{"compound": "K2NiF4-type Ba2SnO4", "system": "+3% biaxial strain in the (110) plane, other dimensions held", "method": "BLYP", "energy relative to the unstrained cell [meV/atom]": 20.66, "mean in-plane stress, positive in tension [GPa]": 5.659}
{"compound": "Zr2CN", "space_group": "R-3m, No. 166", "method": "DFT (PBEsol)", "density of states within about 0.4 eV of the Fermi level [states/eV per atom]": 0.251}
{"compound": "Mn5Fe5Si2C2", "space_group": "Cmcm", "method": "DFT (PBE)", "net magnetic moment [μB/atom]": 1.05}
{"compound": "Cd4PTe2Br", "space_group": "Pmm2, No. 25", "method": "PW91", "shear modulus (Hill average) [GPa]": 9.39, "Young's modulus (Hill average) [GPa]": 25.48}
{"compound": "Mg2CoB2O6", "space_group": "Pnnm", "method": "PBE+U", "formation energy [eV/atom]": -2.72}
{"compound": "cubic Na3Bi", "method": "DFT (PBE)", "volume [Å³/atom]": 28.5}
{"compound": "Li2BiSbS4", "space_group": "Pmma, No. 51", "system": "at 1 GPa", "method": "DFT-LDA", "volume [Å³/atom]": 20.0}
{"compound": "BiSbS2I2", "space_group": "Pmn21, No. 31", "system": "+1.5% uniaxial strain along [100]", "method": "GW (G0W0 from PBE)", "calculated smallest direct gap [eV]": 2.267}
{"compound": "4H-SiC", "system": "+2% uniaxial strain along [11-20]", "method": "RPBE+D3", "volume [Å³/atom]": 10.6, "expt.": "unstrained SiC (R3m): volume 10.33 Å³/atom (diffraction)"}
{"compound": "ZnSnO3", "space_group": "R3c, No. 161", "system": "+2% biaxial strain in the (0001) plane", "method": "DFT (PBE)", "lowest optical phonon at the zone centre (negative if imaginary) [cm⁻¹]": 95.99}
{"compound": "Sn3ReS6Se2", "space_group": "P3m1, No. 156", "method": "PBE+D3(BJ)", "volume [Å³/atom]": 21.2}
{"compound": "Sn2SeTe", "system": "nanosheet", "method": "MS2", "ionization energy [eV]": 4.05}